Computed values

Ti8CN3 [C222, No. 21], ε_biax = +3% in the (001) plane by PET-MAD-S 1.6 (machine-learned potential) -> average volume per atom 13 Å³/atom
BNbO4 [I41/amd, No. 141] by DFT (PBE) -> average volume per atom 9 Å³/atom; vs observed: volume 8.81 Å³/atom (diffraction)
MoCrC2 [R-3m, No. 166] by DFT (PBE) -> average volume per atom 10 Å³/atom
SnTiBa2O6 [P4/mmm, No. 123] by DFT (PBE) -> average volume per atom 14 Å³/atom
Ru3CoGeSi3 [Pm, No. 6] by DFT-LDA -> average volume per atom 13 Å³/atom
C2Si3 [Cm, No. 8], [100] axis strained uniaxially by -2.4% by DFT (PBEsol) -> average volume per atom 12 Å³/atom
W2Mo2S7Te [P3m1], +1.5% biaxial strain in the (0001) plane by GFN1-xTB (tight binding) -> average volume per atom 18 Å³/atom
PZT 50/50 [P4mm, No. 99] by CHGNet 0.3.0 (machine-learned potential) (remark: doubtful: it relaxed to a cell whose proportions differ from the given one's by over 8%) -> average volume per atom 15 Å³/atom
TiZrBa2O6 [Fm-3m, No. 225], ε_biax = +3% in the (001) plane by DFT (PBE) -> average volume per atom 15 Å³/atom
NiPtCoFe [Pmmm, No. 47] by EAM (force field) -> average volume per atom 12 Å³/atom
CsCl-type potassium bromide by DFT (PBE) -> average volume per atom 33 Å³/atom; vs observed: KBr (Fm-3m): volume 35.69 Å³/atom (diffraction)
AlSc3N4 [R-3m, No. 166] by PET-OMat-S (machine-learned potential) -> average volume per atom 11 Å³/atom
Cu2Ni4PtCo [P3m1, No. 156], at 7.5 GPa by EAM (force field) -> average volume per atom 11 Å³/atom
InPN2 [P3m1] by PET-OMAD-S (machine-learned potential) -> average volume per atom 14 Å³/atom
Si2GeSn [P3m1, No. 156], [1-100] axis strained uniaxially by -1.5% by DFT (r2SCAN) -> average volume per atom 24 Å³/atom
SnCdO2 [P4mm, No. 99], at 1.5 GPa by DFT-LDA -> average volume per atom 16 Å³/atom